Simulation summary

With PBE, we obtain for hexagonal cadmium selenide (at 1 GPa) a volume of 29.4 Å³ per atom. Experimentally, CdSe (P63mc) at ambient pressure has a volume of 28.05 Å³/atom (diffraction).
Calculations on NiTi2 in P-3m1 with PBE yield a volume of 15.1 Å³ per atom. Measurements on NiTi2 (Fd-3m) find a volume of 14.94 Å³/atom (diffraction).
With PBE+D3(BJ), we obtain for cubic barium fluoride (at 4 GPa) a volume of 19.0 Å³ per atom. In the lab, BaF2 (Fm-3m) at ambient pressure shows a volume of 19.86 Å³/atom (diffraction).
Calculations on hexagonal WMoN2 in #187 with PBEsol yield a volume of 10.0 Å³ per atom.
With PBEsol, we obtain for tetragonal Ge3Si in #115 (biaxial ε∥ = +1.5%, (001) plane) a volume of 22.4 Å³ per atom.
Calculations on hcp elemental silver (at 3 GPa) with PBEsol yield a volume of 16.3 Å³ per atom. In experiments on Ag (P63/mmc) at ambient pressure, the volume is 17.81 Å³/atom (diffraction).
Calculations on cubic cadmium telluride (biaxial ε∥ = +3%, (001) plane) with LDA yield a volume of 33.1 Å³ per atom. As measured, unstrained CdTe (F-43m) has a volume of 34.01 Å³/atom (diffraction).
With PET-OMAD-S (machine-learned potential), we obtain for GeSi2 in P3m1 a volume of 20.8 Å³ per atom.
With PBE, we obtain for SnW3O8 in Immm a volume of 11.9 Å³ per atom.
Calculations on rhombohedral antimony in #166 (biaxial ε∥ = -2.25%, (10-10) plane) with PBEsol yield a volume of 29.0 Å³ per atom. In the lab, unstrained Sb (R-3m) shows a volume of 30.20 Å³/atom (diffraction).
With PBEsol, we obtain for tetragonal SnSiO4 in #82 a volume of 17.7 Å³ per atom.
With WC, we obtain for beta-lithium nitride (-3% [1-100] uniaxial strain) a volume of 8.7 Å³ per atom. As measured, unstrained Li3N (P6/mmm) has a volume of 11.36 Å³/atom (diffraction).